Computed values

Compound & Space group & System & Theory & Remark & Result & experiment \\
\hline
BCMn$_4$ & P4/mcc & 1 + 1 superlattice & DFT (PBEsol) & - & formation energy per atom -0.23 eV atom⁻¹ & - \\
Po2Bi2S & - & sheet, two layers, parallel, Po over Po & r2SCAN+D4 & - & VBM depth below vacuum 4.97 eV & - \\
Ge$_2$IrNi & Pmc2$_1$ & 1 + 1 superlattice & MACE-MPA-0 (machine-learned potential) & - & bulk modulus B 148 GPa & - \\
GaNiPt$_2$ & I4/mmm & - & PBEsol+SOC & - & magnetic moment per atom 0.07 μB/atom & - \\
RuTa$_5$ & Cmmm & - & DFT (r2SCAN) & - & formation energy per atom -0.20 eV atom⁻¹ & - \\
ordered RbSr$_{0.5}$Ca$_{0.5}$As$_{0.5}$P$_{0.5}$ & Pm & 2 + 2 superlattice & DFT (PBEsol) & - & hole conductivity effective mass (directional harmonic mean) 0.961 mₑ; Hill-averaged shear modulus G$_H$ 9.65 GPa; Young's modulus E in the Hill approximation 25.21 GPa; Poisson's ratio ν$_H$ in the Hill approximation 0.306; polycrystalline longitudinal sound velocity 3.291 km s⁻¹; aggregate shear-wave velocity V$_S$ 1.742 km s⁻¹ & - \\
SnSeS & Pc & 2 + 2 superlattice & DFT (r2SCAN) & - & volume 30.7 Å3/atom & - \\
Ru2SiGe & P-3m1 & 3 + 3 superlattice & PET-MAD-S 1.6 (machine-learned potential) & - & volume 13.0 Å3/atom & - \\
MnRh & Pm$\bar{3}$m & - & hybrid DFT (HSE06) & doubtful: it includes the strain energy of another functional's geometry & formation energy per atom -0.46 eV atom⁻¹ & - \\
1T-palladium diselenide & - & - & DFT (LDA) & - & density of states within about 0.4 eV of the Fermi energy 0.400 states/eV per atom & - \\
CHf$_2$Se & R3m & - & hybrid DFT (HSE06) & - & volume 15.8 Å3/atom & - \\
cubic barium zirconate & Pm$\bar{3}$m & - & DFT (PBEsol) & - & volume 14.6 Å3/atom & volume = 14.73 Å³/atom (diffraction) \\